DFT results

Formula & Symmetry & Theory & Remark & Result & experiment \\
\hline
FePS3 & #12 & r2SCANh & - & lattice constant a 5.950 Å; lattice constant b 10.330 Å; lattice constant c 7.002 Å; cell angle β 106.73 degrees & a = 5.947, b = 10.3, c = 6.722 Å (monoclinic C2/m layered, diffraction, on the paper's own axes) \\
Heusler Ni2MnSn & #225 & revPBE+D3 & D3 may have made this false & lattice constant a 5.973 Å & a = 6.06 Å (diffraction) \\
CdP4 & P21/c & DFT (r2SCAN) & - & lattice constant a 5.285 Å; lattice constant b 5.174 Å; lattice constant c 7.656 Å; cell angle β 99.37 degrees & a = 5.27, b = 5.19, c = 7.66 Å (X-ray diffraction, on the paper's own axes) \\
huntite-type GdFe3(BO3)4 & - & DFT (r2SCAN) & - & lattice constant a 9.565 Å; lattice constant c 7.582 Å & a = 9.52, c = 7.544 Å (297 K, diffraction) \\